DFT results

crystal	symmetry	case	functional	result	experiment
V3Nb2Al	P4/mmm	-	PET-OMat-S (machine-learned potential)	volume 15.6 Å³/atom	-
Ba2Mg2Sb3	C2/m	-	HSE12s	calculated smallest direct gap 0.723 eV	-
La2CoLiC	P4/mmm	-	optB88-vdW	formation energy -0.18 eV/atom	-
Cl6NO2V	Cmmm	-	r²SCAN+rVV10	calculated band gap 0.82 eV	-
C4H12Cl2PtS2	P21/c	external pressure of 1.5 GPa	HSE06+D3	lattice constant a 8.079 Å; lattice constant b 5.811 Å; lattice constant c 10.83 Å; density 2.923 g/cm³; mean distance to the nearest neighbour 1.325 Å; shortest distance from C to its first shell of neighbours 1.085 Å	C4H12Cl2PtS2 (P21/c): a = 8.486 Å (295 K, synchrotron powder diffraction, on the paper's own axes)
Ti3Mo2Al	P4/mmm	at 4 GPa	r2SCAN meta-GGA	volume 15.6 Å³/atom	-
O5SbTa	Pmc21	-	r2SCAN meta-GGA	electron effective mass 0.50 m_e	-
Al2LaO6Sc	P-3m1	+0.5% [11-20] uniaxial strain	DFT (PBEsol)	median energy of the optical transitions 8.712 eV; energy relative to the unstrained cell 0.097 meV/atom; uniaxial stress, positive in tension 0.621 GPa	-